At the DFT-LDA level, MoReS4 (P-6m2) shows a total magnetic moment per atom of 0.00 μ_B/atom.

Measurements on SrFe0.5Co0.5O3 (alloy, Pm-3m) find a saturation moment per atom of 0.604 μB. According to PBE+U, Sr2FeCoO6 (P4/mmm) has a total magnetic moment per atom of 0.60 μ_B/atom.

At the r2SCAN meta-GGA level, V2RhMoO8 (C2/m) shows a total magnetic moment per atom of 0.25 μ_B/atom.

According to r2SCAN meta-GGA, MgEu (Pm-3m) (-3% [001] uniaxial strain) has a total magnetic moment per atom of 3.64 μ_B/atom.

According to revPBE, Rh3Cu3Ni2 (R-3m) has a total magnetic moment per atom of 0.32 μ_B/atom.

At the DFT (PBE) level, RuCo (Cm) (-4.5% [001] uniaxial strain) shows a total magnetic moment per atom of 0.21 μ_B/atom.

At the DFT (PBEsol) level, FeRu (R-3m) (remark: not the ground state; doubtful) shows a total magnetic moment per atom of 0.92 μ_B/atom.

According to r2SCAN meta-GGA, BaMnS3 (P63/mmc) has a total magnetic moment per atom of 0.60 μ_B/atom.

At the r2SCAN meta-GGA level, rutile VO2 (P42/mnm) (+0.8% biaxial strain in the (100) plane) shows a total magnetic moment per atom of 0.33 μ_B/atom.

In the lab, Fe (bct, I4/mmm) shows a saturation moment per atom of 2.2 μB (40 K, 0.8 nm film on MgO(001), Au capped, polarised neutron reflection). According to DFT (PBEsol), elemental iron (I4/mmm) (-2.4% equibiaxial strain in (110)) has a total magnetic moment per atom of 0.00 μ_B/atom.

According to DFT (PBEsol), Co3Cu3Sn2 (Pmm2) (-1.5% [010] uniaxial strain) has a total magnetic moment per atom of 0.24 μ_B/atom.

At the DFT (PBE) level, Gd2CoGa4Al4 (P4/mmm) (shear strain of +1.2% between the [110] and [001] directions) shows a total magnetic moment per atom of 1.25 μ_B/atom.

According to LAK, RbMnBi (P4/nmm) has a total magnetic moment per atom of 0.00 μ_B/atom.

According to DFT (PBEsol), Ti2TaVS8 (Cmm2) (+1.5% biaxial strain in the (100) plane) has a total magnetic moment per atom of 0.12 μ_B/atom.

According to r2SCAN meta-GGA, Li4Mn5Sb3O16 (Cm) has a total magnetic moment per atom of 0.79 μ_B/atom.

According to DFT (PBE), VNbO4 (P-4m2) (P = 4 GPa) has a total magnetic moment per atom of 0.33 μ_B/atom.

According to r2SCAN+rVV10, VFe4 (Fmmm) (remark: doubtful) has a total magnetic moment per atom of 1.72 μ_B/atom.

According to rSCAN, Mn6Ga2CN (P4/mmm) has a total magnetic moment per atom of 1.72 μ_B/atom.

According to r2SCAN meta-GGA, TaV3O8 (Amm2) (-0.5% uniaxial strain along [010]) has a total magnetic moment per atom of 0.33 μ_B/atom.

According to DFT (PBE), FeO (Fm-3m) has a total magnetic moment per atom of 2.00 μ_B/atom.

At the DFT-LDA level, manganese monoselenide (P63/mmc) (+1% [0001] uniaxial strain) shows a total magnetic moment per atom of 0.00 μ_B/atom.

Measurements on GdRu2Ge2 (I4/mmm) find a saturation moment per atom of 1.4 μB (in a saturating field, 2 K, vibrating-sample magnetometry). At the DFT (PBEsol) level, GdRu2Ge2 (I4/mmm) (remark: doubtful) shows a total magnetic moment per atom of 1.41 μ_B/atom.

At the DFT (PBEsol) level, AuFeTe2 (Cm) (+3% [100] uniaxial strain) shows a total magnetic moment per atom of 0.00 μ_B/atom.

In the lab, VFe (Pm-3m) shows a net moment of 0.41 μB/atom (roughly). At the SCAN level, B2 VFe (remark: doubtful) shows a total magnetic moment per atom of 0.32 μ_B/atom.